Compound; Space group; Case; measured; Theory; ΔE_f [eV/atom]
Fe4Al; I4/m; -; -; r2SCAN meta-GGA; -0.1
LiTbS2; R-3m; -; -; r2SCAN meta-GGA; -2.1
Sr2OTe; P4/nmm; -; -; r2SCAN meta-GGA; -2.3
Mg3FeAl3Ge2; P-62m; -; -; r2SCAN meta-GGA; -0.1
Bi3OSe3; P6_3/m; -; -; r2SCAN+rVV10; -0.5
PrZnSbO; P4/nmm; -; -; r2SCAN meta-GGA; -1.8
Ba6BiP3; P2_1/m; -; -; r2SCAN+rVV10; -1.2
zircon lutetium orthovanadate; -; -; -; HSE06+D3; -3.1
Sc2GeTe; R3m; without spin polarization; -; r2SCAN+rVV10; -1.1
strontium gallium tantalate; I4/m; -; -; r2SCAN meta-GGA; -3.1
D019 Ti3Ga; -; -; -; DFT (PBEsol); -0.3
Ho4PS3; I4/mmm; -; -; r2SCAN meta-GGA; -2.2
Ag2AlBS4; I-4; -; -; r2SCAN meta-GGA; -0.6
strontium indate; Pnma; -; -; r2SCANh; -2.2
BaRhCd; Pnma; -; -; r2SCAN meta-GGA; -0.3
IrSbS; Pca21; -; -; rev-vdW-DF2; -0.5
Zr4SiC3; P63/mmc; -; -; r2SCAN meta-GGA; -0.9
Y6WO12; R-3; -; formation enthalpy = -6694 kJ/mol; HSE06 hybrid DFT; -3.5
SrPd3Tl2; P6/mmm; -; -; r2SCAN meta-GGA; -0.5
CuZn2AlTe4; I-4; -; -; r2SCAN meta-GGA; -0.5
Cu5V2O10; P-1; -; -; r2SCAN+U; -1.4
Pb3Sn; P-4m2; -; -; r2SCAN+rVV10; 0.2
wurtzite boron phosphide; -; -; BP (F-43m): formation enthalpy = -115.5 kJ/mol (298 K, fluorine combustion calorimetry); r2SCAN+rVV10; -0.5
Mg3AsN; Pnma; -; -; r2SCAN meta-GGA; -0.9